We ran vdW-DF-cx on SnSe (Cmc21) and found that its formation enthalpy is -0.4 eV/atom. When SnSe (Pnma) is measured, the formation enthalpy is -91 kJ/mol, or -0.47 eV/atom (298 K, thermochemical tables).

When BaIn2Sb2 (P63/mmc) is calculated with r2SCAN, the formation enthalpy is -0.7 eV/atom.

We ran r2SCAN on CaPd3Ga2 (P6/mmm) and found that its formation enthalpy is -0.8 eV/atom.

When beta-GaO(OH) is calculated with r2SCAN+D4, the formation enthalpy is -1.8 eV/atom. Experiment gives GaO(OH) (Pnma) a formation enthalpy of -705.1 kJ/mol (powder, from solubility measurements and heat-capacity entropy).

We ran r2SCAN+rVV10 on RbCa2InBr6 (Pmn21) and found that its formation enthalpy is -1.9 eV/atom.

We ran r2SCAN+rVV10 on ThI3Cl (P41) and found that its formation enthalpy is -1.7 eV/atom.

We ran r2SCAN+U on CaMnO2 (Pmmn) and found that its formation enthalpy is -2.6 eV/atom.

We ran r2SCAN on Ba3Ag (P63/mmc) and found that its formation enthalpy is -0.1 eV/atom.

We ran r2SCAN on FePd3C (R-3m) and found that its formation enthalpy is 0.3 eV/atom.

We ran r2SCAN+rVV10 on elpasolite Cs2LiYBr6 and found that its formation enthalpy is -2.1 eV/atom.

We ran PBE on Fe3Co4Ge (Im-3m) and found that its formation enthalpy is -0.1 eV/atom.

When Mn3Fe3BP2 (P-62m) is calculated with PBE, the formation enthalpy is -0.5 eV/atom.

When Ce2In (P63/mmc) is calculated with r2SCAN, the formation enthalpy is -0.4 eV/atom.

We ran PBE on Nb4NiB4 (Immm) and found that its formation enthalpy is -0.7 eV/atom.

We ran r2SCANh on NaLiMgS2 (P3m1) and found that its formation enthalpy is -1.6 eV/atom.

We ran PBE on Mg3SeBr4 (I212121) and found that its formation enthalpy is -1.4 eV/atom.

We ran r2SCAN+U on KHg2TiF6 (P-1) and found that its formation enthalpy is -2.7 eV/atom.

We ran r2SCAN+U on FeAlO3 (Pna21) and found that its formation enthalpy is -2.5 eV/atom.

When Li3AlS3 (C2) is calculated with r2SCAN, the formation enthalpy is -1.5 eV/atom.

We ran r2SCAN+rVV10 on BaBiO2Cl (P21/m) (no spin) and found that its formation enthalpy is -2.2 eV/atom.

When AgIrO3 (Fd-3m) is calculated with r2SCAN, the formation enthalpy is -0.6 eV/atom.

We ran r2SCAN+rVV10 on Cs4RaU3O12 (Cm) (no spin) and found that its formation enthalpy is -3.0 eV/atom.

We ran r2SCAN+rVV10 on Rb2Sr2NF3 (R-3m) and found that its formation enthalpy is -2.5 eV/atom.

We ran r2SCAN on LiYZn2Si2 (P-3m1) and found that its formation enthalpy is -0.5 eV/atom.

We ran r2SCAN+rVV10 on CsAuCl2 (Cccm) and found that its formation enthalpy is -1.3 eV/atom.

We ran r2SCAN+U on Sr4MnO5 (R-3m) and found that its formation enthalpy is -2.7 eV/atom.

When Cs2AgBiF11 (P1) is calculated with r2SCAN+rVV10, the formation enthalpy is -2.1 eV/atom.

We ran vdW-DF-cx on Tl2O (P-3m1) and found that its formation enthalpy is -0.6 eV/atom. Experiment gives Tl2O (R-3m) a formation enthalpy of -44 kcal/mol (298 K).

When Ti2CuAlB6 (Pmmm) (no spin) is calculated with r2SCAN, the formation enthalpy is -0.6 eV/atom.

We ran r2SCAN+rVV10 on Cs2KGaBr6 (Fm-3m) and found that its formation enthalpy is -1.6 eV/atom.

When Ta5C2PS2 (P3m1) is calculated with r2SCAN+rVV10, the formation enthalpy is -0.9 eV/atom.

We ran r2SCAN on Li3Zn2Sn4 (P63/mmc) and found that its formation enthalpy is -0.3 eV/atom.